{"formula": "Cu4S5", "sg": "P63/mmc", "xc": "DFT (PBE)", "ΔE_f [eV atom⁻¹]": -0.15}
{"formula": "Cl4MgNa2", "sg": "Pbam", "xc": "DFT (PBE)", "mass per unit volume [g/cm3]": 2.18, "energy relative to competing phases [meV/atom]": 13, "E_coh per atom [eV atom⁻¹]": 3.20}
{"formula": "Fe2Na3O5", "sg": "P1", "xc": "r2SCAN+U", "average volume per atom [Å³/atom]": 10.8}
{"formula": "Zn2MnPCl3", "sg": "Pmm2", "xc": "DFT (r2SCAN)", "max. atomic moment [Bohr magnetons]": 3.58, "volume magnetization μ_0M [T]": 0.00, "energy of the lowest non-ferromagnetic order relative to the ferromagnetic state [meV per magnetic atom]": -413}
{"formula": "Br6TeTl2", "sg": "I4/m", "xc": "hybrid DFT (HSE06)", "theoretical energy band gap [eV]": 2.62, "experiment": "Br6TeTl2 (P4/mnc): optical gap 2.06 eV (optical)"}
{"formula": "AgAuCl2", "sg": "P4122", "xc": "r2SCAN+rVV10", "theoretical energy band gap [eV]": 1.87}
{"formula": "Co2NaO4", "sg": "Pmm2", "xc": "r2SCAN+U", "mass per unit volume [g/cm3]": 4.52, "energy relative to competing phases [meV/atom]": 26}
{"formula": "Eu2K3O6Ta", "sg": "C2/m", "xc": "DFT (PBE)", "mass per unit volume [g/cm3]": 5.88, "energy relative to competing phases [meV/atom]": 87, "E_coh per atom [eV atom⁻¹]": 5.08}
{"formula": "BiBr6Cs2Ga", "sg": "C2/m", "xc": "rev-vdW-DF2", "magnetic moment per atom [μ_B/atom]": 0.00}
{"formula": "BeCaF4", "sg": "Cmcm", "xc": "DFT (PBE)", "ΔE_f [eV atom⁻¹]": -3.58}
{"formula": "B3BiCd4O10", "sg": "Cm", "xc": "DFT (r2SCAN)", "average discharge voltage to a 1.5 V cutoff vs. Li metal [V]": 2.10, "Li storage capacity down to 1.5 V [mAh/g]": 346, "ΔV/V (Li half-cell, discharged to 1.5 V) [%]": 50}
{"formula": "Al3NiZr4", "sg": "Amm2", "case": "non-spin-polarized", "xc": "DFT (r2SCAN)", "mass per unit volume [g/cm3]": 5.52, "E_coh per atom [eV atom⁻¹]": 5.24, "electronic density of states at the Fermi level N(E_F) [per eV per atom]": 0.76}
{"formula": "Hf3WN", "sg": "Cmcm", "xc": "r2SCAN+rVV10", "mass per unit volume [g/cm3]": 14.65, "energy relative to competing phases [meV/atom]": 213, "E_coh per atom [eV atom⁻¹]": 7.35, "electronic density of states at the Fermi level N(E_F) [per eV per atom]": 0.75}
{"formula": "F2LiO2P", "sg": "C2/m", "xc": "DFT (r2SCAN)", "mass per unit volume [g/cm3]": 2.00, "energy relative to competing phases [meV/atom]": -20, "E_coh per atom [eV atom⁻¹]": 4.75}
{"formula": "CuSnTi", "sg": "P63mc", "xc": "DFT (PBE)", "mass per unit volume [g/cm3]": 7.44, "energy relative to competing phases [meV/atom]": 12, "E_coh per atom [eV atom⁻¹]": 4.21, "electronic density of states at the Fermi level N(E_F) [per eV per atom]": 0.51}
{"formula": "F3OOs", "sg": "Aem2", "xc": "DFT (r2SCAN)", "max. atomic moment [Bohr magnetons]": 0.95, "volume magnetization μ_0M [T]": 0.00, "energy of the lowest non-ferromagnetic order relative to the ferromagnetic state [meV per magnetic atom]": -234}
{"formula": "EuCoIrAs2", "sg": "I-4m2", "xc": "DFT (r2SCAN)", "shear modulus μ [GPa]": 30, "E-modulus [GPa]": 80}
{"formula": "Mn5O9", "sg": "P2/m", "xc": "r2SCAN+U", "average volume per atom [Å³/atom]": 10.2}
{"formula": "dolomite-type SrSn(BO3)2", "sg": "R-3", "xc": "DFT (r2SCAN)", "average volume per atom [Å³/atom]": 11.9, "experiment": "volume 11.82 Å³/atom (diffraction)"}
{"formula": "CuHf2Mg2P4", "sg": "P-6m2", "xc": "DFT (r2SCAN)", "average volume per atom [Å³/atom]": 17.6}
{"formula": "Bi2CuY", "sg": "P4/nmm", "xc": "DFT (r2SCAN)", "shear modulus μ [GPa]": 16, "E-modulus [GPa]": 44}
{"formula": "CuMn2Sn2O6(OH)4", "sg": "P21/c", "xc": "PBE0", "average volume per atom [Å³/atom]": 9.2}
{"formula": "GeMo2Si3N8", "sg": "P3m1", "xc": "DFT (r2SCAN)", "magnetic moment per atom [μ_B/atom]": 0.00}
{"formula": "Cu2BeSiTe4", "sg": "I-42m", "xc": "r2SCAN+rVV10", "average volume per atom [Å³/atom]": 24.8}
{"formula": "InN", "sg": "P63/mmc", "xc": "DFT (r2SCAN)", "ΔE_f [eV atom⁻¹]": 0.35, "experiment": "InN (P63mc): formation enthalpy -4.2 kcal/mol (298 K)"}
{"formula": "SbSBr", "sg": "Pnma", "xc": "optB86b-vdW", "magnetic moment per atom [μ_B/atom]": 0.00}
{"formula": "Tl2HgTe2", "sg": "P21/c", "xc": "r2SCAN+rVV10", "magnetic moment per atom [μ_B/atom]": 0.00}
{"formula": "ClF5Sc2", "sg": "Cmmm", "xc": "r2SCAN+rVV10", "bulk modulus [GPa]": 49}
{"formula": "C2Na2Pd", "sg": "P-3m1", "xc": "DFT (r2SCAN)", "mass per unit volume [g/cm3]": 3.27, "E_coh per atom [eV atom⁻¹]": 4.33}
{"formula": "Sb2SiZr4", "sg": "I4/mcm", "xc": "DFT (PBE)", "magnetic moment per atom [μ_B/atom]": 0.00}
{"formula": "NbO4Si", "sg": "I41/amd", "xc": "DFT (PBE)", "max. atomic moment [Bohr magnetons]": 0.51, "volume magnetization μ_0M [T]": 0.00, "energy of the lowest non-ferromagnetic order relative to the ferromagnetic state [meV per magnetic atom]": -19}
{"formula": "CsMnBr3", "sg": "P63/mmc", "xc": "DFT (PBE)", "average volume per atom [Å³/atom]": 34.6, "experiment": "volume 32.76 Å³/atom (diffraction)"}